First-principles data

According to PET-OMAD-S (machine-learned potential), LiAgNb2O6 (R3) has a mean atomic volume of 12.1 Å³ per atom.
According to DFT (PBEsol), Na3As (P63/mmc) has a mean atomic volume of 24.7 Å³ per atom. In the lab, it shows a volume of 25.17 Å³/atom (diffraction).
At the PET-MAD-S 1.6 (machine-learned potential) level, wurtzite zinc monoselenide (P6₃mc) ((0001) biaxial strain, ε = -1%) shows a mean atomic volume of 22.5 Å³ per atom. As measured, unstrained ZnSe (P63mc) has a volume of 22.39 Å³/atom (diffraction).
At the PET-MAD-S 1.6 (machine-learned potential) level, Zr3N2 (R-3m) shows a mean atomic volume of 15.0 Å³ per atom.
According to DFT (PBEsol), Ni₄SiGe₃ (Pm) ((010) biaxial strain, ε = -2.25%) has a mean atomic volume of 12.6 Å³ per atom.
According to rev-vdW-DF2, Ge₃Sn₂C₃ (P3m1) (P = 2 GPa) has a mean atomic volume of 15.8 Å³ per atom.
At the DFT (PBE) level, Cd₃HgSe₂Te₂ (Pmm2) ((001) biaxial strain, ε = -2%) shows a mean atomic volume of 32.8 Å³ per atom.
According to DFT (PBEsol), InGaAlP₃ (indium gallium aluminum phosphide) (P3m1) ((0001) biaxial strain, ε = -2%) has a mean atomic volume of 21.3 Å³ per atom.
At the DFT (PBEsol) level, Co₅Pd₃ intermetallic (Pm) shows a mean atomic volume of 12.1 Å³ per atom.
According to DFT (PBEsol), SiCoGe (P6̄2m) has a mean atomic volume of 13.3 Å³ per atom.
According to DFT (PBE), scandium sesquiselenide (Pnma) ((100) biaxial strain, ε = -2%) has a mean atomic volume of 20.9 Å³ per atom.
At the DFT (PBEsol) level, Mo₂Pt₃Pd intermetallic (Pmm2) ((001) biaxial strain, ε = +2%) shows a mean atomic volume of 15.2 Å³ per atom.
At the PBE+D3(BJ) level, W4Se3Te5 (Pm) (+0.5% biaxial strain in the (001) plane) shows a mean atomic volume of 23.1 Å³ per atom.
At the DFT (PBEsol) level, Fe₃CoB₄ (iron cobalt boride) (Pm) (-1.2% strain applied along the [010] axis) shows a mean atomic volume of 7.7 Å³ per atom.
At the PBE+U level, YNi₃B₄O₁₂ (R32) shows a mean atomic volume of 10.1 Å³ per atom.
According to PBE+U, Eu₂Fe₁₂As₄P₃ (P6̄) has a mean atomic volume of 13.6 Å³ per atom.